Au2CuAl (space group Fm-3m)
functional: r²SCAN
energy of formation: -0.26 eV/atom

hexagonal Pd5PtSn3 (space group P63/mcm)
functional: r²SCAN
calculated band gap: 0.00 eV

GaI (space group Cmcm)
functional: r²SCAN
volume: 33.5 Å³/atom

triclinic NiMnFe3VO8 (space group P-1)
functional: r2SCAN+U
density: 5.15 g/cm³

wolframite-type FeNbO4
functional: r2SCAN+rVV10
volume: 10.8 Å³/atom
experiment: volume 10.82 Å³/atom (diffraction)

MnOF2 (space group I4/mcm)
functional: r2SCAN+U
largest atomic moment: 2.87 μB
magnetisation: 0.68 T
size of the spin polarisation at Fermi level: 100 %
lead of parallel spins over the best other order: 111 meV per magnetic atom

triclinic SiOCl2 (space group P-1)
functional: r2SCAN+rVV10
calculated band gap: 6.24 eV

Ti4CuAl8 (space group Cmmm)
functional: r²SCAN
volume: 15.8 Å³/atom

monoclinic Na2CoTcO4 (space group P2/m), element: Tc
functional: PBEsol+U+V (U and V by linear response)
largest moment of an atom by PBEsol+U+V: 2.59 μB

hexagonal K3P (space group P63/mmc)
functional: DD-r2SCANH
excess of the least direct gap over the band gap by DD-r2SCANH: 0.08 eV

tetragonal Ba2AgMoO6 (space group P4/mnc)
functional: r2SCAN+U
remark: the magnetic order is undecided
net moment: 0.00 μB/atom

Hg3TeI2 (space group P1)
functional: rev-vdW-DF2
net moment: 0.00 μB/atom

CsBaBi (space group P-62m)
functional: r2SCAN+rVV10
bulk modulus: 18 GPa

monoclinic Y4Mg3Pt2 (space group P2/m)
functional: r²SCAN
energy of formation: -0.67 eV/atom

orthorhombic Li2MgH4 (space group Imma)
functional: HSE
calculated least direct gap: 4.51 eV

tetragonal MnO (space group I-4m2)
functional: r2SCAN+rVV10
shear modulus: 22 GPa
Young's modulus: 63 GPa
experiment: MnO (cubic, Fm-3m): Young's modulus 173 GPa (polycrystal, 293 K, isotropic average from single-crystal data); MnO (manganosite, Fm-3m): shear modulus 68.7 GPa (298 K)

Rb2CrCl2F4 (space group I4/mmm)
functional: r2SCAN+U
largest atomic moment: 1.61 μB
magnetisation: 0.00 T
lead of parallel spins over the best other order: -1 meV per magnetic atom

monoclinic LaBiCu2S4 (space group P21)
functional: r²SCAN
net moment: 0.00 μB/atom

Ni8O9 (space group C2/m)
functional: r2SCAN+U
volume: 9.5 Å³/atom

Ba3Au2O6 (space group C2/m)
functional: r²SCAN
electronic permittivity by r2SCAN: 4.49

triclinic HBr3 (space group P-1)
functional: r2SCAN+rVV10
density: 3.77 g/cm³
cohesive energy: 1.81 eV/atom

tetragonal KMnBi (space group P4/nmm)
functional: r²SCAN
calculated least direct gap: 0.92 eV

orthorhombic Np3Ni4Ge4 (space group Immm)
functional: r²SCAN
energy of formation: -0.56 eV/atom

vacancy-ordered double perovskite Rb2PtBr6 (space group Fm-3m)
functional: HSEsol
volume: 31.4 Å³/atom